{"formula": "Nd2GeBr2", "sg": "P-3m1, No. 164", "xc": "HSE06+D3", "remark": "4f moments left out", "total magnetic moment per atom [Bohr magnetons per atom]": 0.0}
{"formula": "Ca2BiF", "sg": "P4/nmm, No. 129", "xc": "HSE06", "calculated band-gap energy [eV]": 1.5}
{"formula": "K4RuO5", "sg": "C2, No. 5", "case": "(110) face", "xc": "r2SCAN", "remark": "may be polar", "E_surf [J m-2]": 0.3}
{"formula": "SrPd2Zn2", "sg": "I4/mmm, No. 139", "xc": "r2SCAN", "calculated band-gap energy [eV]": 0.0}
{"formula": "ordered Hf0.5Zr0.5N", "sg": "R-3m, No. 166", "case": "(10-14) face", "xc": "r2SCAN", "E_surf [J m-2]": 1.6}
{"formula": "CaAl2Ge2O8", "sg": "P-1", "xc": "r2SCAN+rVV10", "ΔEf [eV/atom]": -2.7}
{"formula": "TlNb6Te3S5", "sg": "P-6", "xc": "r2SCAN+rVV10", "compression modulus [GPa]": 96}
{"formula": "GaGeO2", "sg": "R3m", "xc": "r2SCAN", "total magnetic moment per atom [Bohr magnetons per atom]": 0.0}
{"formula": "Nd2BiSb", "sg": "R-3m", "xc": "r2SCAN+rVV10", "D_calc [g cm⁻³]": 7.75, "formation energy with respect to competing phases [meV/atom]": 0, "DOS(EF) [per eV per atom]": 0.12}
{"formula": "CaGeO3", "sg": "P-1, No. 2", "experiment": "CaGeO3 (perovskite, Pnma): shear modulus = 109 GPa (isotropic aggregate value)", "xc": "r2SCAN", "shear modulus [GPa]": 36, "elastic modulus (E) [GPa]": 93}
{"formula": "ZnSnF4", "sg": "P-1, No. 2", "xc": "strained cells' levels (r2SCAN, without spin-orbit coupling)", "conduction-band deformation potential [eV]": 0.5}
{"formula": "NbI2Cl2", "sg": "Immm, No. 71", "case": "(010) face", "xc": "r2SCAN+rVV10", "E_surf [J m-2]": 0.2}
{"formula": "Li2SO4", "sg": "P21/c", "experiment": "Li2SO4 (monoclinic, P21/c): density = 2.22 g/cm³", "xc": "r2SCAN+rVV10", "D_calc [g cm⁻³]": 2.29, "formation energy with respect to competing phases [meV/atom]": 43, "cohesive energy (E_coh) [eV/atom]": 4.56}
{"formula": "ZrCl2", "sg": "P6_3/mmc, No. 194", "xc": "a model fitted to full electron-phonon transport (PBEsol, on bands fitted to HSE06's, with spin-orbit coupling)", "maximum p-type power factor (direction-averaged, from a model fitted to full matrix elements) [μW/(cm K²)]": 88}
{"formula": "ZnGa2GeN4", "sg": "Pmn2_1, No. 31", "experiment": "ZnGa2GeN4 (alloy, P63mc): band gap = 3.02 eV", "xc": "HSE06", "calculated band-gap energy [eV]": 3.3}
{"formula": "TlCoF5", "sg": "C2/c, No. 15", "xc": "r2SCAN", "atomic volume [Å³/atom]": 14}